Calculated properties

WMnSrO6 (P312, trigonal)
functional: DFT (PBEsol)
V/N: 13 Å3/atom

GaOsO4 (P2_1/c, monoclinic), -1% (100) biaxial strain
functional: DFT (PBEsol)
V/N: 10 Å3/atom

PbBa2S3 (P-3m1, trigonal)
functional: hybrid DFT (HSE06)
V/N: 31 Å3/atom

MoErN2 (R-3m, rhombohedral)
functional: MACE-MPA-0 (machine-learned potential)
remark: not the ground state
B_0: 204 GPa

As3N5 (C2/c, monoclinic), at 5 GPa
functional: DFT (PBEsol)
calculated smallest valence-to-conduction band gap at the same k-point: 1.939 eV

PbSnInMg (P4mm, tetragonal)
functional: DFT (PBEsol)
formation energy from the elements: -0.1 eV per atom

Pd2ZrSi3 (I4/mmm, tetragonal)
functional: DFT (PBEsol)
formation energy from the elements: -0.7 eV per atom

PtSrCl6 (R-3m, rhombohedral)
functional: HSE06+D3
remark: doubtful: it relaxed to a cell whose proportions differ from the given one's by over 8%
calculated smallest valence-to-conduction band gap at the same k-point: 3.155 eV
reciprocal of the direction-averaged inverse hole effective mass: 2.335 m_e

AlMg3NiCe (Cmcm, orthorhombic)
functional: DFT (r2SCAN)
DOS within ~0.4 eV of E_F: 1.065 states/eV per atom
spin polarization around the Fermi energy: 37.12 %
maximum local spin moment: 0.992 μB

austenitic GaNi2Fe, up-up-down-down antiferromagnetic order
functional: LDA (VWN)
calculated bandgap energy: 0.0 eV

inverse spinel Fe3O4, +1% strain applied along the [110] axis
functional: MACE-MPA-0 (machine-learned potential)
V/N: 11 Å3/atom
expt.: unstrained Fe3O4 (Fd-3m): volume = 10.56 Å³/atom (diffraction)

Cu2Ge (P4/nmm, tetragonal)
functional: DFT (LDA)
V/N: 13 Å3/atom

Hf3Si5C8 (P3m1)
functional: HSEsol
calculated bandgap energy: 1.8 eV

C3H5N9 (P-1, triclinic), at 3 GPa
functional: PET-OMAD-S+D3(BJ) (machine-learned potential)
V/N: 8 Å3/atom
expt.: C3H5N9 (P-1) at ambient pressure: volume = 9.92 Å³/atom (150 K, diffraction)

alpha-SnS, +0.8% (001) biaxial strain
functional: DFT (r2SCAN)
longest Sn bond length in the first coordination shell: 2.654 Å
out-of-plane strain ε_⊥ for the (001) orientation: -1.187 %

Pt3Pd2Co2 (Imm2, orthorhombic)
functional: EAM (force field)
V/N: 14 Å3/atom